At the vdW-DF-cx level, the (110) surface of tetragonal Al2NiRu (P4/mmm, #123) (8.4 Å thick) shows a vacuum work function of 4.7 eV.
According to GGA-PBE, LiAgF2 (I-42d) (remark: doubtful) has a cell parameter along the c axis of 8.201 angstrom.
According to PW91, the (100) surface of orthorhombic GaCuS2 (Pmn21, #31) (7.5 Å thick) has a CBM depth below vacuum of 4.0 eV.
According to GGA-PBEsol, the (100) surface of tetragonal Hf4N3 (I4/mmm, #139) (4.5 Å thick) has a mean density of states in a window of roughly ±0.2 eV centred on EF of 0.374 states/eV per atom.
At the HSE level, rhombohedral SnMgN2 (R3m, #160) shows a computed band gap of 0.9 eV. In experiments on SnMgN2 (alloy, Fm-3m), the band gap is 2.3 eV.
At the MACE-MPA-0 (machine-learned potential) level, the (11-20) surface of hexagonal NbHfCN (P-6m2, #187) (7.4 Å thick) shows a specific surface energy of 1.7 J m⁻².
At the MS2 level, the (100) surface of theta-Al2O3 (11.6 Å thick) (remark: doubtful: it includes the strain energy of another functional's geometry) shows a specific surface energy of 0.8 J m⁻². In experiments on Al2O3 (phase not stated), the mean surface energy is 0.905 J/m² (face).
According to PBE+D3(BJ), the (001) surface of monoclinic SnGe2O6 (C2/c, #15) (5.3 Å thick) has a computed band gap of 1.2 eV.
According to PET-MAD-S 1.6 (machine-learned potential), rock-salt ScBi (Fm-3m) has a volume per atom of 27 Å³ per atom.
According to SevenNet-0 (machine-learned potential), the (100) surface of orthorhombic PdCo3 (Imm2, #44) (7.7 Å thick) has a specific surface energy of 2.0 J m⁻².
At the PBE+D3(BJ) level, a freestanding sheet of rhombohedral InSe (R3m, #160) (N = 2 layers) shows a computed Eg^dir of 1.149 eV. As measured, bulk InSe (rhombohedral, R3m) has a smallest direct gap of 1.35 eV.
According to PET-OMat-S (machine-learned potential), Ca substituting for K in K2TaNbO6 (Fm-3m) (1 in 8) (remark: doubtful: the cell's symmetry or starting geometry may have kept it from a lower structure) has a substitutional energy of -2.1 eV.
At the optB88-vdW level, a substitutional Na impurity at the Mg site (NaMg) in trigonal HgCdMgTe3 (P3m1, #156) (1 out of 4) shows a computed largest eigenvalue gap in the neighborhood of the Fermi level of 0.564 eV and a computed E_gap (HOMO-LUMO) of 0.000 eV.
According to HSE06@PBE, monoclinic HfCl4 (P2/c, #13) has a computed band gap of 5.5 eV.
According to HSE06@PBE, a sheet of In3GaTeSe3 (Cm) (1 layer) (remark: doubtful) has a CBM depth below vacuum of 4.0 eV.
According to MACE-MPA-0+D3(BJ) (machine-learned potential), the (010) surface of monoclinic AlGa3N4 (Cm, #8) (6.3 Å thick) has a specific surface energy of 2.1 J m⁻².
According to r²SCAN, the (11-20) surface of Ga2NP (P3m1) (7.0 Å film) has a CBM depth below vacuum of 4.1 eV.
At the r²SCAN level, orthorhombic SnMg2S4 (Pnma, #62) (remark: doubtful: it includes the strain energy of another functional's geometry) shows a ΔEf of -1.2 eV per atom.
At the DFT-LDA level, monoclinic Cd2As3P (C2, #5) shows a volume per atom of 23 Å³ per atom.
At the PET-OMat-S (machine-learned potential) level, the (100) surface of orthorhombic GaTiSb (Fdd2, #43) (7.9 Å thick) shows a specific surface energy of 1.1 J m⁻².
At the DFT-LDA level, a neutral Ag vacancy (VAg) in Ag (27 atoms per supercell, pure elements as reference) (remark: doubtful: it includes the strain energy of another functional's geometry) shows a ΔEf of 1.5 eV. Experimentally, Ag (fcc, Fm-3m) has a vacancy formation energy of 1.1 eV.
At the MACE-MPA-0 (machine-learned potential) level, tetragonal GaAlCu2S4 (I-4, #82) shows a ΔEf of -0.7 eV per atom.
According to MACE-MPA-0 (machine-learned potential), monoclinic Ge2BiSb3Te8 (Cm, #8) (remark: doubtful: it includes the strain energy of another functional's geometry) has a ΔEf of -0.2 eV per atom.
At the r²SCAN level, Al substituting for Zn in Mg3ZnO4 (P2/m) (1 in 4) shows a unit cell dimension a of 5.182 angstrom, a unit-cell parameter b of 2.998 angstrom, a cell parameter along the c axis of 9.939 angstrom, a mean dopant–neighbour distance over the 6 closest atoms of 1.959 angstrom and an atomic volume change ΔΩ/Ω0 of 1.016 %.
At the PBE+SOC level, a freestanding sheet of rhombohedral PtTe (R-3m, #166) (N = 3 layers) shows a mean density of states in a window of roughly ±0.2 eV centred on EF of 0.505 states/eV per atom.
At the GGA-PBE level, a neutral Cs monovacancy (VCs) in tetragonal PbCsBr3 (I4/mcm, #140) (30 atoms per supercell, pure elements as reference) (remark: doubtful) shows a ΔEf of 4.1 eV.
At the GGA-PBEsol level, hexagonal Al3PdNi2Y3 (P-6, #174) shows a ΔEf of -0.7 eV per atom.
At the DFT-LDA level, the (010) surface of orthorhombic BaCl2 (Pnma) (9.4 Å film) shows an ionization potential (IP) of 6.9 eV.
At the SevenNet-0 (machine-learned potential) level, MoTa2VO8 (Cm) shows a bulk modulus B0 of 138 GPa.
At the PBE+D3(BJ) level, a neutral Ti-on-Mo antisite (TiMo) (site 1 of 2) in orthorhombic ReMo2TiS8 (Pmm2, #25) (24-atom supercell) shows a mean density of states in a window of roughly ±0.4 eV centred on EF of 0.309 states/eV per atom.
At the r²SCAN level, the (11-20) surface of rhombohedral BiNaF4 (R-3m, #166) (4.0 Å thick) shows a computed band gap of 5.0 eV.
At the GGA-PBE level, a substitutional Si impurity at the As site (SiAs) in cubic In4As3P (P-43m, #215) (1 out of 12) shows a unit cell dimension a of 6.111 angstrom, a mean dopant–neighbour distance over the 4 closest atoms of 2.589 angstrom and an atomic volume change ΔΩ/Ω0 of -0.278 %.